Hg4SiS6 (Cc): calculated and measured properties

Volume. Calculations give 23.53 Å³/atom with AM05, 23.86 Å³/atom with DFT (r2SCAN), 24.06 Å³/atom with hybrid DFT (HSE06), 24.99 Å³/atom with SevenNet-l3i5 (machine-learned potential), 23.22 Å³/atom with r2SCAN+rVV10 and 23.74 Å³/atom with r2SCANh. In the lab it is 22.96 Å³/atom (diffraction).

Density. Calculations give 6.47 g/cm³ with DFT (r2SCAN), 6.65 g/cm³ with r2SCAN+rVV10, 6.5 g/cm³ with r2SCANh, 6.639 g/cm³ with DFT (PBEsol) and 6.41 g/cm³ with hybrid DFT (HSE06). Experiment gives 6.67 g/cm³ (monoclinic).